With GGA-PBEsol, we obtain for a titanium dopant on a tantalum site in TaNb2Ru5 (Pbam, No. 55) (substituted fraction x = 1/4) a substitution energy of -0.52 eV.
With SOGGA, we obtain for the (11-20) surface of Hf2CSb (R-3m) (6.8 Å film) a density of states within about 0.2 eV of the Fermi level of 0.502 states/eV per atom.
With r²SCAN, we obtain for neutral antisite silicon on the selenium sublattice (site 2 of 2) in Y4SiSe3 (I4/mmm, No. 139) (32-atom supercell, referenced to the pure elements) a defect formation energy of 1.99 eV.
With MACE-MPA-0 (machine-learned potential), we obtain for the (100) surface of HfTi2Si2 (P4/mbm) (3.4 Å film) a surface energy of 2.24 J/m².
With HSE06, we obtain for ZrNbNO3(100) surface (P21, No. 4) (10.0 Å thick film) a mean distance to the nearest neighbour of 1.974 Å, a distance between the film's outermost nuclei of 9.250 Å and a shortest distance between two atoms of 1.836 Å.
With GGA-PBEsol, we obtain for IrNi5 (P-62m) a lowest optical phonon at the zone centre (negative if imaginary) of 133.6 cm⁻¹.
Calculations on Cs2TeI4(101) surface (I4/mmm, No. 139) (19.3 Å thick film) with HSE06 yield a calculated band gap of 2.52 eV.
With rVV10, we obtain for YSnSe2O (P4/nmm) a density of states within about 0.4 eV of the Fermi level of 0.228 states/eV per atom.
Calculations on CdNb2O6 (C2/m) with r²SCAN (remark: doubtful) yield a mean electron mass of 1.49 electron masses.
With HSE06, we obtain for ScZr5Rh6 (Cmmm, No. 65) (remark: doubtful: it includes the strain energy of another functional's geometry) an energy of formation of -0.97 eV per atom.
In the lab, LiInS2 (Pna21) shows a band gap of 3.57 eV (orthorhombic wurtzite-type (beta-NaFeO2 type), single crystal, 300 K, optical absorption edge). Calculations on LiInS2 (Pna21) with GGA-PBEsol yield a calculated widest gap near the Fermi level of 2.224 eV and a calculated gap between filled and empty levels of 2.224 eV.
Calculations on Ni2AuSe3 (P-3m1) with r²SCAN yield a lattice constant a of 7.023 Å and a lattice constant c of 5.036 Å.
With r²SCAN, we obtain for Cr3Ru(110) surface (P4/mmm, No. 123) (4.0 Å thick film) (remark: doubtful) a mean distance to the nearest neighbour of 2.555 Å, a distance between the film's outermost nuclei of 2.152 Å and a shortest distance between two atoms of 2.549 Å.
Calculations on Fe substituting for Al (site 1 of 3) in Pt2NiAl3 (P-4m2) (1 in 12) with HSE06 (remark: doubtful: the cell isn't fully relaxed) yield a density of states within about 0.4 eV of the Fermi level of 0.362 states/eV per atom, a spin polarisation near the Fermi level of -10.87 %, a net spin moment of the cell of 7.445 μB and a largest spin moment on one atom of 3.596 μB.
Calculations on Ag2CuIn4(110) surface (C2/m, No. 12) (8.1 Å thick film) with r2SCAN+SOC yield a calculated band gap of 0.00 eV.
With GGA-PBEsol, we obtain for CdZn3S2Te2 (P3m1) (remark: without LO-TO splitting) a top optical phonon of 315 cm⁻¹.
Calculations on neutral antisite cobalt on the niobium sublattice in NbW2Mo3Co7 (R3m, No. 160) (52 atoms per supercell) with GGA-PBEsol yield a density of states within about 0.4 eV of the Fermi level of 1.201 states/eV per atom, a spin polarisation near the Fermi level of -6.17 %, a net spin moment of the cell of 9.219 μB and a largest spin moment on one atom of 0.992 μB.
With HISS+SOC, we obtain for CdSnSb2 (I-42d, No. 122) a calculated smallest direct gap of 0.149 eV.
With HSE06, we obtain for a barium dopant on a strontium site (4-fold site) in Sr3Mg2 (P4/mbm, No. 127) (substituted fraction x = 1/18) a density of states within about 0.4 eV of the Fermi level of 0.831 states/eV per atom.
With HSE06, we obtain for a (101)-cut slab of Ti3RuZn2 (slab thickness ca. 9 Å, Miller indices {310} in the underlying cubic lattice, Hf substitution at the outermost Ti positions) a calculated band gap of 0.00 eV.
Calculations on W substituting for Ti (11-fold site) in Ti (P6/mmm) (1 in 48) with r²SCAN yield a lattice constant a of 4.572 Å, a lattice constant c of 2.814 Å, a mean distance from the doped site to its 11 nearest neighbours of 2.855 Å and a change in volume per atom of -0.194 %.
With TM, we obtain for a (100)-cut slab of chromium monoboride (CrB) (around 9 Å in thickness) a work function of 4.63 eV.
Calculations on a (100) film of ScMnSi (about 8 Å thick (on the ordered crystal's own axes), with Cr for the outermost Mn) with HSE06 yield a calculated band gap of 0.00 eV.
Calculations on Cd3SeTe2 (P-4m2, No. 115) with HSE06 yield a calculated widest gap near the Fermi level of 1.343 eV and a calculated gap between filled and empty levels of 1.343 eV.